Computed values

BaMn2As2 [I4/mmm] | SCAN (remark: not the ground state) | DOS within ~0.2 eV of EF 0.506 states/eV per atom | spin polarisation in the vicinity of the Fermi level -32.44 % | highest spin moment of any atom 2.455 μ_B [measured: BaMn2As2 (tetragonal ThCr2Si2-type, I4/mmm): ordered moment = 3.88 μB (for Mn, 10 K, neutron powder diffraction)]
ordered Ba2Sb0.5As0.25P0.25 [Amm2] | PBE | volumetric mass density 4.843 g/cm^3 | mean NN distance 3.426 Å | unit-cell parameter a 7.366 Å | lattice parameter b 7.318 Å | c lattice constant 18.42 Å | average distance from the Sb site to its 9 nearest neighbors 3.663 Å
PtPdSi2 [Cc], (010) in-plane biaxial strain of +3%, no out-of-plane cell relaxation | MACE-MPA-0 (machine-learned potential) | strain energy 26.16 meV atom⁻¹ | average in-plane stress (tensile positive) 8.608 GPa
Nb2CAs MAX phase [P63/mmc], -2.4% biaxial strain in the (0001) plane | r²SCAN | volume per atom 14.0 Å³/atom
ordered Ba0.5Sr0.5ZrO3 [Amm2] | PBEsol | unit-cell parameter a 8.307 Å | lattice parameter b 5.877 Å | c lattice constant 5.895 Å | volumetric mass density 5.809 g/cm^3 | mean NN distance 2.205 Å
alpha-MnS, in the unit cell of CdS | r²SCAN (remark: without LO-TO splitting) | highest phonon wavenumber at q = 0 (without LO–TO splitting) 75 cm⁻¹ [measured: unstrained MnS (rock salt, Fm-3m): highest zone-centre phonon = 185 cm⁻¹ (infrared reflectance)]
Ti2Se3S3, sheet | PBE+SOC (remark: doubtful) | electron affinity 5.14 eV
HfSnS2Te2 [P3m1], +1% (0001) biaxial strain | PBE+D3(BJ) | DOS within ~0.2 eV of EF 0.262 states/eV per atom | strain energy 1.379 meV atom⁻¹ | average in-plane stress (tensile positive) 0.977 GPa